Calculated properties

crystal & space group & system & experiment & functional & result \\
\hline
NiFe$_2$Mo & P4/mmm, no. 123 & at 2.5 GPa & - & MACE-MPA-0 (machine-learned potential) & mean atomic volume 11.8 Å³/atom \\
ZnLiKTe$_2$ & I$\bar{4}$m2, no. 119 & - & - & PET-OMAD-S (machine-learned potential) & mean atomic volume 27.5 Å³/atom \\
Ga$_2$ZnO$_4$ spinel & - & -1% uniaxial strain along [111] & - & r2SCAN meta-GGA & E$_{strain}$ 0.958 meV/atom; tension-positive uniaxial stress -2.963 GPa \\
Mg$_2$CaNP & P4/mmm, no. 123 & - & - & GGA-PBEsol & calculated E$_g$ (direct) 0.272 eV \\
GaInPSb & Pmm2, no. 25 & -1.5% uniaxial strain along [100] & - & HSE06 hybrid DFT & mean atomic volume 26.9 Å³/atom \\
InAlGa2Sb4 & Amm2 & - & - & r2SCAN meta-GGA & ΔE$_f$ -0.23 eV/atom \\
CdZn3Se4 & P3m1 & on the lattice of CdZn3S4 & CdZn3Se4 (alloy, F-43m): band gap = 2.46 eV (film, 15 K, photoluminescence) & HISS+SOC & calculated E$_g$ (direct) 2.646 eV \\
SnO$_2$ & C2/m, no. 12 & - & SnO2 (rutile, P42/mnm): band gap = 3.8 eV (powder, UV-vis-NIR diffuse reflectance) & TPSSh & calculated band-gap energy 2.79 eV \\
In$_2$CdSiO$_6$ & R3, no. 146 & on the lattice of ZnIn2SiO6 & - & B3LYP & calculated band-gap energy 3.88 eV \\
GaAgZr & I4mm, no. 107 & - & - & r2SCAN+D3(BJ)-ATM & (ρλ)_ab 13.96 10⁻¹⁶ Ω m²; (ρλ)_c 24.20 10⁻¹⁶ Ω m² \\
Al$_3$Au$_4$Hf & P4/mmm, no. 123 & - & - & DFT-LDA & mean atomic volume 16.3 Å³/atom \\
Ga$_2$MnS$_4$ & I$\bar{4}$, no. 82 & - & - & M05-2X & maximum local spin moment 4.523 μ_B \\